Computed values

1. CdZnSnSb2Se (P3m1): r2SCAN+rVV10 cell volume per atom 30 A^3/atom
2. Ba3Mo2As4 (C2/c): r2SCAN E_f -0.8 eV per atom
3. CsTiF3 (Cmcm): r2SCAN E_f -3.1 eV per atom
4. Zr2Ir3Pt3 (P4mm): r2SCAN bulk modulus K 264 GPa
5. (001)-oriented VSBr surface (Pmmn): r2SCAN+rVV10 specific surface energy 0.1 J/m2
6. CuAgC (P3): r2SCAN E_f 0.1 eV per atom
7. ScCo2Si (Fm-3m): r2SCAN rigidity modulus 99 GPa, E 248 GPa
8. Mn3As2 (Ibam): r2SCAN+rVV10 site magnetic moment (max.) 3.97 μ_B, magnetic polarization J 0.00 T, E(lowest non-FM order) − E(FM) -433.6 meV per magnetic atom [measured: Mn3As2 (C2/m): ordered moment = 4.48 μB (for Mn, give or take 0.13, the largest of four Mn sites, at 3 K, by neutron diffraction, on a powder), net moment = 0.198 μB/atom (in a field of 10 kOe, at a low temperature, by magnetometry, on a powder)]
9. SrVO3 (P-3m1): r2SCAN E_f -3.0 eV per atom
10. AgZn2InSe4 (P3m1): HSEsol E_f -0.7 eV per atom
11. Sc3N (P-3m1): r2SCAN cell volume per atom 18 A^3/atom
12. ZnMn4O5 (I4/m): r2SCAN+U E_f -1.9 eV per atom
13. Ga4Sb2O9 (Pbam): r2SCAN ρ 5.77 g/cm³, formation energy with respect to competing phases -2 meV atom⁻¹, cohesive energy 4.66 eV per atom
14. ZrTiVMn3 (R3m): r2SCAN net magnetization 0.6 μB/atom
15. NiPd2Cu (P4/mmm): r2SCAN cell volume per atom 13 A^3/atom
16. CaNi5H7 (P6_3mc), element: H: r2SCAN calculated electronic band gap of the fully H-deintercalated structure 0.00 eV
17. RhMo2Te4 (P-1): HSE06+D3 calculated bandgap energy 0.0 eV
18. NbPd3Te3 (Pmma): r2SCAN+rVV10 cell volume per atom 22 A^3/atom
19. Hf2NbO6 (P21/c): r2SCAN E_f -3.4 eV per atom
20. MnGaSi (Pnma): r2SCAN ρ 7.01 g/cm³, formation energy with respect to competing phases 178 meV atom⁻¹, cohesive energy 3.62 eV per atom
21. (110)-oriented HgZn3S4 surface (Pmn2_1): r2SCAN specific surface energy 0.4 J/m2
22. Mn2O(PO4) (P2_1/c): r2SCAN+U E_f -2.3 eV per atom
23. cubic perovskite BaVO3, u: 4.2, j: 0.5, bands: r2scan, kelvin: 600: r2SCAN+DMFT on the frontier bands at 600 K with U = 4.2 eV and J = 0.5 eV z component of the instantaneous local moment in frontier-band DMFT 1.01 μ_B
24. LuZrMnB6 (Pbam): r2SCAN E_f -0.8 eV per atom
25. Au2O3Se3S (P1): HSE06+D3 calculated bandgap energy 0.5 eV
26. Ni3TiTe5 (P21/m): r2SCAN+rVV10 ρ 6.94 g/cm³, formation energy with respect to competing phases 64 meV atom⁻¹, cohesive energy 3.94 eV per atom, density of states at the Fermi energy 0.54 per eV per atom
27. Nb2MnB4 (Immm): r2SCAN (remark: the magnetic order is undecided) net magnetization 0.0 μB/atom
28. FeScSb2O6 (P21/c): r2SCAN+U+rVV10 E_f -2.0 eV per atom
29. Fe4GaS8 (F-43m): r2SCAN net magnetization 0.5 μB/atom
30. CaMgO2 (C2/m): r2SCAN+rVV10 ρ 3.48 g/cm³, formation energy with respect to competing phases 84 meV atom⁻¹, cohesive energy 5.50 eV per atom
31. SrLaAl (P2/m): r2SCAN ρ 3.83 g/cm³, formation energy with respect to competing phases 24 meV atom⁻¹, cohesive energy 3.39 eV per atom, density of states at the Fermi energy 0.54 per eV per atom
32. KNa2NiO2 (I4/mmm): r2SCAN E_f -1.2 eV per atom